Computed values

Within GFN1-xTB (tight binding), Co₃RuSi₈ (#12) is found to have a mean atomic volume of 14.4 Å³/atom. La2NiLiSb4 (P-4m2) (+1% biaxial strain in the (100) plane) was studied in MACE-MPA-0 (machine-learned potential), where its mean atomic volume equals 25.8 Å³/atom. As measured, TiO2 (P42/mnm) has a volume of 10.41 Å³/atom (diffraction). TiO₂ (#154) was studied in Buckingham (force field), where its mean atomic volume equals 21.4 Å³/atom. Within r²SCAN, FeCu (#187) (biaxial ε_∥ = -2%, (101̄0) plane) is found to have a mean atomic volume of 11.5 Å³/atom. Within PET-OMat-S+D3(BJ) (machine-learned potential), InSbSeTe2 (R3m) is found to have a mean atomic volume of 29.1 Å³/atom. HfWO5 (Pmn21) (-1.5% uniaxial strain along [100]) was studied in SevenNet-0+D3(BJ) (machine-learned potential), where its mean atomic volume equals 14.4 Å³/atom. Within PBEsol, Ge2ZrO6 (Immm) is found to have a mean atomic volume of 9.9 Å³/atom. Within LDA, SnGeSi₂O₈ (#1) (biaxial ε_∥ = -0.5%, (001) plane) is found to have a mean atomic volume of 13.6 Å³/atom. RuZrN₂ (#166) was studied in WC, where its mean atomic volume equals 10.4 Å³/atom. Within PBE, InGa4P5 (R3m) is found to have a mean atomic volume of 22.1 Å³/atom. kieserite-type MgH₂SeO₅ was studied in PBE, where its mean atomic volume equals 11.3 Å³/atom. Al₄TeSeS₂ (#160) was studied in PBE+D3(BJ), where its mean atomic volume equals 24.2 Å³/atom.